First-principles data

[QSGW with the vertex] O5 Ta2 (I41/amd, No. 141): QP energy gap at the vertex-corrected QSGW level = 5.03 eV, minimum direct band gap from QSGW with vertex corrections = 5.63 eV; vs observed: O5 Ta2 (Amm2): band gap = 4.0 eV (powder, diffuse reflectance); O5 Ta2 (phase not stated): band gap = 3.9 eV
[DFT (r2SCAN)] La4 Ni2 O9 (P42/nnm, No. 134): maximum on-site magnetic moment = 0.85 μB, volume magnetization μ0M = 0.00 T, energy of the lowest non-ferromagnetic order relative to the ferromagnetic state = -2 meV per magnetic atom
[r2SCAN+rVV10] tetragonal TlS (I4/mcm, No. 140): enthalpy of formation = -0.3 eV/atom; vs observed: formation enthalpy = -0.2732 eV/atom (298 K)
[r2SCAN+rVV10] wurtzite CdTe: shear modulus = 13 GPa, Young's modulus E = 35 GPa; vs observed: CdTe (F-43m): shear modulus = 14.2 GPa, Young's modulus = 36.5 GPa (polycrystal, 298 K, hot-pressed Irtran)
[DFT (r2SCAN)] Hf1 Pt5 Sn1 (P4/mmm, No. 123), neutral Pt vacancy (V_{Pt}), Pt-rich: ΔEf = 1.7 eV
[r2SCAN0] Ba4 O6 Zr1 (R-3c, No. 167): magnetic moment = 0.0 Bohr magnetons per atom
[DFT (r2SCAN)] (1 2 0) Ba1 Nd4 Os5 Si15 surface (I4, No. 79): vacuum work function = 4.0 eV
[DFT (r2SCAN)] In1 O4 Rh1 (P21/c, No. 14): density = 6.69 g/cm³, signed distance to the hull of all other phases (positive above) = 132 meV atom⁻¹, E_coh per atom = 4.32 eV/atom, density of states at the Fermi level = 0.19 per eV per atom
[DFT (r2SCAN)] Ni8 O1 Se15 (P1, No. 1): enthalpy of formation = -0.3 eV/atom
[DFT (r2SCAN)] Ge2 Nb4 Si2 Y1 Zr2 (Immm, No. 71): density = 6.70 g/cm³, E_coh per atom = 5.99 eV/atom, density of states at the Fermi level = 0.77 per eV per atom
[DFT (r2SCAN)] (0001) Hg5 N7 Zr11 surface (R3m, No. 160): H2O adsorption energy ΔE_ads in the molecular state from r2SCAN = -0.27 eV
[hybrid DFT (HSE06)] inverse spinel CuGa2O4 (Imma) (remark: the magnetic order is undecided): magnetic moment = 0.0 Bohr magnetons per atom
[hybrid DFT (HSE06)] β-ZnP2 (P21/c): assured DOS mass md* for holes from HSE06 = 1.19 m0
[r2SCAN+rVV10] AlSe (P63/mmc), element: Se: Se vacancy formation energy E_vac at the surface = 3.68 eV
[a Pourbaix diagram (r2SCAN+U, with tabulated energies of ions and oxides)] Ni1 O6 V2 (P2/m, No. 10), pH: 7: aqueous decomposition free energy ΔG_pbx at 1.23 V and pH 7 = 0.07 eV/atom, mole fraction of constituent elements other than O and H leached or evolved as gas at 1.23 V, pH 7 = 53 %, V(O-containing solid products)/V(parent) at pH 7, E = 1.23 V = 0.4
[r2SCAN+rVV10] Bi3 K1 La1 Sb2 Ti3 (C2/m, No. 12): magnetic moment = 0.0 Bohr magnetons per atom
[hybrid DFT (HSE06)] Au1 Ca8 Gd15 O32 (R-3m, No. 166) (remark: the magnetic order is undecided): magnetic moment = 0.3 Bohr magnetons per atom
[DFT (r2SCAN)] Pb3 Rh8 Sc6 (P4/mmm, No. 123): average volume per atom = 18 Å3/atom
[DFT (r2SCAN)] B6 Mo1 Ni20 Zn2 (Fm-3m, No. 225): average volume per atom = 10 Å3/atom
[DFT (r2SCAN)] B4 Cd2 Zr3 (P-3m1, No. 164): enthalpy of formation = -0.7 eV/atom
[hybrid DFT (HSE06)] In1 Li1 Mg2 O5 Zn1 (Cm, No. 8): computed bandgap = 4.1 eV
[DFT (r2SCAN)] Y6Ni23 (P3m1), interstitial H: binding energy (BE) of one additional H atom = 0.58 eV, relaxation volume Ω_rel of an interstitial hydrogen atom = 1.1 Å^3, M_tot(host cell + one H atom) − M_tot(host cell) = -0.56 μB
[HSE06 with spin-orbit coupling where it matters, at 300 K] Al1 Cu1 Te2 (P21/c, No. 14), carriers: holes: HSE06 hole DOS mass = 0.59 m0
[DFT (r2SCAN)] Lu1 Te2 (C2/m, No. 12): density = 7.02 g/cm³, signed distance to the hull of all other phases (positive above) = 48 meV atom⁻¹, E_coh per atom = 4.20 eV/atom